{"compound": "In3GaS3Se3", "space_group": "No. 146", "method": "SOGGA", "remark": "without LO-TO splitting", "highest-frequency Γ mode without LO–TO splitting [cm^-1]": 287}
{"compound": "Co2CrSe4", "space_group": "No. 111", "system": "keeping the Co2CrS4 lattice", "method": "vdW-DF-cx", "density of states within about 0.2 eV of the Fermi energy [states/eV per atom]": 0.914, "spin polarization near EF [%]": 29.55, "largest single-site spin moment (m_max) [μ_B]": 0.623}
{"compound": "In5PAs2Sb2", "space_group": "No. 44", "method": "HSE06", "calculated energy band gap [eV]": 0.28}
{"compound": "MgHfZnGa", "space_group": "No. 47", "system": "+2.25% equibiaxial strain in (010)", "method": "r2SCAN", "density of states within about 0.2 eV of the Fermi energy [states/eV per atom]": 0.314, "Fermi velocity averaged over the Fermi surface [10⁵ m/s]": 6.549, "strain-induced change in total energy [meV/atom]": 9.482, "⟨σ∥⟩ (tension positive) [GPa]": 3.756}
{"compound": "beta-V2O5", "space_group": "P21/m", "system": "+2.4% uniaxial strain along [100]", "method": "rVV10", "remark": "without LO-TO splitting", "highest-frequency Γ mode without LO–TO splitting [cm^-1]": 1043, "experiment": "unstrained V2O5 (P21/m): highest zone-centre phonon = 1017 cm⁻¹ (powder, Raman spectroscopy)"}
{"compound": "Zn3InAlSe6", "space_group": "No. 146", "method": "r2SCAN", "heat of formation [eV per atom]": -0.84}
{"compound": "Sn3As4", "space_group": "No. 215", "method": "rev-vdW-DF2", "average volume per atom [Å^3/atom]": 28.9}
{"compound": "CdZn3S4", "space_group": "No. 115", "system": "keeping the CdZn3Se4 lattice", "method": "HSE12+SOC", "calculated energy band gap [eV]": 2.59, "experiment": "Cd0.25Zn0.75S (alloy, P63mc): band gap = 3.2 eV (film, optical absorption)"}
{"compound": "CdScSe2", "space_group": "No. 166", "method": "HSE06", "lowest optical phonon frequency at Γ (imaginary shown as negative) [cm^-1]": 50.82}
{"compound": "TaSn", "space_group": "No. 65", "method": "r2SCAN", "unit-cell edge length a [Å]": 5.770, "length of lattice vector b [Å]": 9.987, "cell length c [Å]": 4.797, "calculated density [g/cm3]": 10.80, "avg. NN distance rNN [Å]": 2.896, "average distance between Ta and its 10 nearest neighbours [Å]": 2.898}
{"compound": "ZrCu5", "space_group": "No. 216", "method": "LDA", "density of states within about 0.2 eV of the Fermi energy [states/eV per atom]": 0.557}
{"compound": "KCN", "space_group": "No. 59", "method": "PBEsol", "average volume per atom [Å^3/atom]": 22.2}
{"compound": "Y2NiP", "space_group": "No. 38", "method": "HSE12s", "density of states within about 0.2 eV of the Fermi energy [states/eV per atom]": 0.619, "Fermi velocity averaged over the Fermi surface [10⁵ m/s]": 3.029}
{"compound": "MgHgTe2", "space_group": "No. 8", "method": "PBEsol", "heat of formation [eV per atom]": -0.47}
{"compound": "CsNaCdTe2", "space_group": "No. 119", "method": "PET-OMat-S (machine-learned potential)", "elastic stiffness coefficient c44 [GPa]": 5.80, "Poisson's ratio (Voigt–Reuss–Hill average)": 0.276, "isotropic aggregate VP [km/s]": 2.368, "transverse sound velocity vt of the polycrystalline aggregate [km/s]": 1.317, "Debye temperature from elastic wave velocities [K]": 129.8}
{"compound": "Sr2CdH6", "space_group": "No. 225", "method": "LDA", "heat of formation [eV per atom]": -0.41}